Calculated properties

* Ca2VO4 in Pbam, ferromagnetic (010) sheets with alternating magnetization: HSE calculated bandgap energy 3.2 eV
* Al3Y3AgCuHg in P-6: r²SCAN calculated bandgap energy 0.0 eV
* Ni2In-type MnNiSi: PBEsol+DMFT calculated bandgap energy 0.0 eV
* Fe2Pd3Pt2Ni in Pmm2: r2SCAN-L calculated bandgap energy 0.0 eV
* Pt4MgGa5 in Cm, uniaxial strain ε = +2% along [001]: HSEsol calculated bandgap energy 0.0 eV
* CaTiH4 in R-3m, on the lattice of SrTiH4: HSE calculated bandgap energy 0.0 eV
* KBaHgSb in P-43m: HSE calculated bandgap energy 1.3 eV
* Cs2PtTe2 in Immm: GGA-PBEsol calculated bandgap energy 0.8 eV
* Y3Ta2N5O2 in I4/mmm: SCAN calculated bandgap energy 0.7 eV
* ordered CdPbSe1.5Te0.5 in P3m1: HSE calculated bandgap energy 1.4 eV
* Mn2Sb3 in R-3c: HSE calculated bandgap energy 0.0 eV
* LaIBr in P21/m: HSE06+D3(BJ) calculated bandgap energy 0.0 eV
* C6H10Se6 in C2, at 6 gigapascals: HSE06+D3(BJ) calculated bandgap energy 1.6 eV
* RuCrP2 in Pmc21: v2-sregTM calculated bandgap energy 0.0 eV
* ruthenium monosilicide (RuSi) in Fm-3m: HSE calculated bandgap energy 0.0 eV [lab value: RuSi (P213): band gap = 0.31 eV (activated resistivity)]
* MgCd5Se6 in C222: HSE calculated bandgap energy 1.8 eV
* Ta3B4 in Immm: rSCAN calculated bandgap energy 0.0 eV
* TaRh2 in Cmmm, +0.75% equibiaxial strain in (100): GGA-PBEsol calculated bandgap energy 0.0 eV
* Nb2TaAu2 in I4/mmm, in the unit cell of Nb2VAu2: optB88-vdW calculated bandgap energy 0.0 eV
* YGe3 in Cmcm, at 2 gigapascals: GGA-PBEsol calculated bandgap energy 0.0 eV
* Ti5Mo4 in P-3m1, +2.4% equibiaxial strain in (10-10): r²SCAN calculated bandgap energy 0.0 eV
* KCu2AsO4 in I222: HSE12s calculated bandgap energy 1.9 eV
* RuGe in P63/mmc, input structure: wurtzite (B4): HSEsol calculated bandgap energy 0.0 eV [lab value: RuGe (B20 cubic, P213): band gap = 0.15 eV (ceramic, electrical resistivity)]
* La2SnBr2 in R-3m, -2% equibiaxial strain in (0001): HSE12 calculated bandgap energy 0.5 eV
* orthorhombic potassium niobium oxide, at 2.5 gigapascals: HSE calculated bandgap energy 3.5 eV
* C4H6Se in C2/c: DD-RSH-CAM calculated bandgap energy 4.3 eV
* Kr in Fm-3m, +1% biaxial strain in the (111) plane: rVV10 calculated bandgap energy 6.7 eV [lab value: unstrained Kr (solid, Fm-3m): band gap = 11.7 eV]
* CuCd2GaSe4 in Pmn21: DFT-LDA (remark: doubtful: the gap is so narrow that the bands may be crossed or inverted) calculated bandgap energy 0.0 eV
* Zn5CdSiO8 in Immm: TM calculated bandgap energy 0.7 eV
* orthorhombic bismuth(III) sulfide: PBE0 calculated bandgap energy 2.7 eV [lab value: band gap = 1.3 eV (direct)]
* Co3Au3Sn2 in Pm, on the lattice of Co3Cu3Sn2: HSE calculated bandgap energy 0.0 eV
* C32H34N2O2S2 in P-1, at 4.5 gigapascals: HSE06+D3(BJ) calculated bandgap energy 1.4 eV